According to hybrid DFT (HSE06), PdGeS (P213) has a calculated band gap of 0.57 eV.

At the hybrid DFT (HSE06) level, Zr₂CCl₂ (R3̄m) shows a calculated band gap of 0.00 eV.

At the hybrid DFT (HSE06) level, LiTlZn₂Se₄ (I4̄2m) shows a calculated band gap of 1.80 eV.

According to hybrid DFT (HSE06), Mg3MoO6 (R3) has a calculated band gap of 3.85 eV.

At the hybrid DFT (HSE06) level, Ra₃In₂O₅Cl₂ (I4/mmm) shows a calculated band gap of 2.52 eV.

At the DFT (PBE) level, TbRuGe (Pnma) (remark: 4f levels left out) shows a calculated band gap of 0.00 eV.

According to hybrid DFT (HSE06), Ti₂SiO₆ (C2) has a calculated band gap of 5.72 eV.

According to DFT (r2SCAN), Cu₃O₂ (I4̄2d) has a calculated band gap of 0.12 eV.

At the DFT (r2SCAN) level, Fe₃Zn (Fm3̄m) shows a calculated band gap of 0.00 eV.

According to hybrid DFT (HSE06), CsKPt (P6₃/mmc) has a calculated band gap of 2.00 eV.

According to DFT (r2SCAN), TaPt₂ (Immm) has a calculated band gap of 0.00 eV.

In experiments on As2O3 (P21/c), the band gap is 4.0 eV (monoclinic). At the DD-r2SCANH with spin-orbit coupling level, claudetite (arsenic(III) oxide) shows a calculated band gap of 6.09 eV.

At the evGW0 level, CdP₂O₆ (cadmium metaphosphate) (P2₁2₁2₁) shows a calculated band gap of 7.56 eV.

According to r2SCAN+rVV10, H₂TeO₄ (metatelluric acid) (P2₁/c) has a calculated band gap of 2.51 eV.

According to hybrid DFT (HSE06), NaMgAs (P4/nmm) has a calculated band gap of 1.78 eV.

According to hybrid DFT (HSE06), BaMg₄SiAs₂ (R3̄m) has a calculated band gap of 0.97 eV.

According to GW (G₀W₀@r2SCAN), Sn5Sb2Te8 (P-3m1) (start: r²SCAN) has a calculated band gap of 0.32 eV.

According to hybrid DFT (HSE06), Sr2EuSnS4 (Cmmm) has a calculated band gap of 1.88 eV.

According to r2SCANh, Ba₂BiSbO₆ (R3̄) has a calculated band gap of 2.99 eV.

At the DFT (r2SCAN) level, LiFeAlSi (F4̄3m) (no spin) shows a calculated band gap of 0.00 eV.

At the DFT (r2SCAN) level, CrMoF6 (Fm-3m) shows a calculated band gap of 1.32 eV.

According to hybrid DFT (HSE06), MgVO2 (R-3m) has a calculated band gap of 3.25 eV.

Measurements on LiBO2 (P21/c) find an optical gap of 7.56 eV (vacuum-UV transmission cutoff). At the r2SCANh level, LiBO₂ (lithium metaborate) (R3) shows a calculated band gap of 6.44 eV.

According to DFT (r2SCAN), Th₂B₂C₃ (Pnnm) has a calculated band gap of 0.00 eV.